Computed values

Q: What does DFT-r2SCAN give for Y6As5Te (space group C2/m)?
A: The incompressibility is 79 GPa.

Task: estimate the DFT-r2SCAN result for cubic Ba$_{2}$NiUO$_{6}$ (space group Fm$\bar{3}$m).
Answer: incompressibility 126 GPa

Task: estimate the DFT-r2SCAN result for cubic Zr$_{2}$Rh$_{6}$B (space group Fm$\bar{3}$m).
Answer: incompressibility 237 GPa

Q: What does DFT-r2SCAN give for Sr2YNbO6 (space group P21/c)?
A: The incompressibility is 147 GPa.

Q: What does r2SCAN+rVV10 give for FeOCl-type zirconium nitride iodide?
A: The incompressibility is 42 GPa.

Q: What does DFT-r2SCAN give for orthorhombic Sr$_{2}$BeO$_{3}$ (space group Cmce)?
A: The incompressibility is 107 GPa.

Task: estimate the DFT-r2SCAN result for tetragonal BeCdGe$_{2}$P$_{4}$ (space group I$\bar{4}$).
Answer: incompressibility 82 GPa

Q: What does DFT-r2SCAN give for Sr4PI5 (space group C2/m)?
A: The incompressibility is 17 GPa.

Q: What does DFT-r2SCAN give for orthorhombic HfMnSi (space group Pnma)?
A: The incompressibility is 137 GPa.

Task: estimate the r2SCAN+U+rVV10 result for mcbirneyite (copper(II) orthovanadate).
Answer: incompressibility 89 GPa
As measured, it has a bulk modulus of 52 GPa (high-pressure synchrotron X-ray diffraction).

Q: What does DFT-r2SCAN give for Mg4ZrN4 (space group P-1)?
A: The incompressibility is 113 GPa.

Task: estimate the DFT-r2SCAN result for orthorhombic Na$_{2}$AgP (space group Cmcm).
Answer: incompressibility 35 GPa

Q: What does DFT-r2SCAN give for orthorhombic cesium hypophosphite (CsH$_{2}$PO$_{2}$) (space group Pnma)?
A: The incompressibility is 12 GPa.

Task: estimate the r2SCAN+rVV10 result for monoclinic Ca$_{3}$NBr$_{3}$ (space group P2$_{1}$/m).
Answer: incompressibility 36 GPa

Q: What does DFT-r2SCAN give for K4Ta3O10 (space group I4/mmm)?
A: The incompressibility is 121 GPa.

Task: estimate the DFT-r2SCAN result for DyFe6GaGe5 (space group P-6m2).
Answer: incompressibility 128 GPa